Computed values

With PBE, we obtain for TaTiSe$_{2}$Te$_{2}$ (Pm) a volume of 27.3 Å³ per atom.
Calculations on TiZrPb$_{2}$O$_{6}$ (Fm$\bar{3}$m) with PBEsol yield a minimum optical phonon frequency ω$_{min}$ at the Γ point (imaginary modes negative) of -141.8 cm^-1.
Calculations on YAuS$_{2}$ (P3m1) with PET-MAD-S 1.6 (machine-learned potential) yield a volume of 24.3 Å³ per atom.
Calculations on Mo$_{2}$WNi (Cmm2) (+1.6% uniaxial deformation along [100]) with PBEsol yield a largest Ni–ligand distance in the first coordination shell of 3.270 Å and a mean ε$_{trans}$ of -0.639 %.
Calculations on Pb (Im$\bar{3}$m) with r²SCAN+D3(BJ) yield a density of states N(E) averaged over approximately E$_{F}$ ± 0.2 eV of 0.559 states/eV per atom and an average electron speed at the Fermi level of 13.92 10⁵ m/s.
With r²SCAN, we obtain for Al$_{3}$PAs$_{2}$ (Imm2) (-1.5% uniaxial deformation along [010]) an electron band mass of 0.32 m₀.
Calculations on an ultrathin sheet of GaN with HSE06 yield a calculated minimum direct band gap of 3.784 eV.
Calculations on PdCoRu$_{2}$Si$_{8}$ (R3m) with PBEsol yield a volume of 14.4 Å³ per atom.
Calculations on YTe$_{3}$ (Cmcm) ([010], [001] shear strain component = +3%) with PBE+D3(BJ) yield a mean nearest-neighbour distance of 3.088 Å, a minimum first-shell distance around Te of 3.023 Å and a largest Te–ligand distance in the first coordination shell of 3.294 Å.
With PET-OMAD-S (machine-learned potential), we obtain for GaIn$_{3}$N$_{2}$As$_{2}$ (P$\bar{4}$m2) a minimum optical phonon frequency ω$_{min}$ at the Γ point (imaginary modes negative) of 27.54 cm^-1.
Calculations on AlIn$_{5}$N$_{6}$ (P3m1) ((0001) biaxial strain, ε = -1.5%) with PBEsol+D3 yield a strain energy per atom of 4.948 meV per atom and an average in-plane stress (tensile positive) of -3.829 GPa.
In the lab, unstrained AlTi3C2 (P63/mmc) shows a = 3.07, c = 18.58 Å (polycrystal) and a density of 4.21 g/cm³. Calculations on AlTi$_{3}$C$_{2}$ (P6$_{3}$/mmc) ((0001) biaxial strain, ε = -1.5%) with PBEsol yield an a-axis lattice constant of 3.005 Å, a unit-cell parameter c of 18.64 Å, a D$_{calc}$ of 4.432 g/cm³, a mean nearest-neighbour distance of 2.203 Å, a minimum first-shell distance around C of 2.046 Å and a largest C–ligand distance in the first coordination shell of 2.160 Å.
Calculations on BaCaTi2O6 (P4mm) (on the lattice of BaSrTi2O6) with PBEsol yield a minimum optical phonon frequency ω$_{min}$ at the Γ point (imaginary modes negative) of -112.2 cm^-1, a direction-averaged optical dielectric constant of 6.145, an orientationally averaged refractive index in the long-wavelength limit of 2.479 and a birefringence (n$_{e}$ − n$_{o}$) of -0.102.
With PBEsol, we obtain for SnNiC (F$\bar{4}$3m) an enthalpy of formation of 1.21 eV/atom.
With LDA, we obtain for Sr2N (R-3m) (on the lattice of Ca2N) a calculated band-gap energy of 0.00 eV.
Calculations on Ga3AlP2As2 (P3m1) with PET-OMat-S (machine-learned potential) yield an enthalpy of formation of -0.41 eV/atom.
With r²SCAN, we obtain for V$_{2}$Hf$_{2}$Si$_{3}$Ge (Pm) a volume of 15.4 Å³ per atom.
Calculations on SnGe$_{2}$N$_{4}$ (R3m) with PET-OMAD-S (machine-learned potential) yield a bulk elastic modulus of 200 GPa.
With MACE-MPA-0 (machine-learned potential), we obtain for AlGa$_{2}$InO$_{6}$ (Cm) ((001) biaxial strain, ε = +1.6%) a volume of 11.9 Å³ per atom.
Calculations on Fe$_{4}$CaO$_{7}$ (C2/c) with PBE+U yield a volume of 14.8 Å³ per atom.
With MACE-MPA-0 (machine-learned potential), we obtain for Li$_{4}$Nb$_{3}$Ti (Im$\bar{3}$m) ((111) biaxial strain, ε = -3%) a volume of 14.1 Å³ per atom.
Calculations on KCuH3 (I4/mcm) (-1.2% uniaxial strain along [110]) with r²SCAN (remark: doubtful: the cells may differ in a second way, such as a distortion that only some of them made, so their differences needn't come from the stated change) yield a minimum optical phonon frequency ω$_{min}$ at the Γ point (imaginary modes negative) of 83.19 cm^-1.
Calculations on AuGdAs$_{2}$ (Cmce) with PBE+U yield a volume of 21.1 Å³ per atom.
With r²SCAN, we obtain for ordered Hg$_{0.5}$Mg$_{0.5}$Se (P6$_{3}$mc) (remark: doubtful: it includes the strain energy of another functional's geometry) an enthalpy of formation of -0.86 eV/atom.
Calculations on NbVO$_{4}$ (Cmmm) with r²SCAN yield a density of states N(E) averaged over approximately E$_{F}$ ± 0.2 eV of 0.406 states/eV per atom, a spin polarization near the Fermi level of 82.56 % and a maximum atom-resolved spin moment of 1.628 μ_B.
Calculations on NbFeBa$_{2}$O$_{6}$ (P4/mmm) (ε$_{biax}$ = +1.5% in the (001) plane, all other strains zero) with PBEsol yield a magnetic moment of 0.42 Bohr magnetons per atom.
Calculations on Ta$_{3}$Hf$_{3}$BC$_{5}$ (Cm) with vdW-DF-cx yield a calculated band-gap energy of 0.00 eV.
With r²SCAN, we obtain for GaIn$_{2}$Sb$_{3}$ (Cc) (ε$_{biax}$ = +1% in the (010) plane, all other strains zero) a mean nearest-neighbour distance of 2.732 Å, a minimum first-shell distance around Sb of 2.671 Å and a largest Sb–ligand distance in the first coordination shell of 2.860 Å.
When CdZn3O4 (alloy, P63mc) is measured, the band gap is 2.46 eV (film, near-band-edge luminescence). Calculations on CdZn3O4 (Pm) with HSE06 yield a calculated band-gap energy of 1.92 eV.
Calculations on Mn3SO6 (R-3) with PBE (remark: not the ground state) yield an enthalpy of formation of -1.11 eV/atom.
Calculations on cubic BiK$_{3}$ (+2% [110] uniaxial strain, lateral dimensions fixed) with PBEsol yield a minimum optical phonon frequency ω$_{min}$ at the Γ point (imaginary modes negative) of 46.58 cm^-1.
With PBE, we obtain for VCrN2 (Pmm2) (on the lattice of NbCrN2) a calculated band-gap energy of 0.00 eV.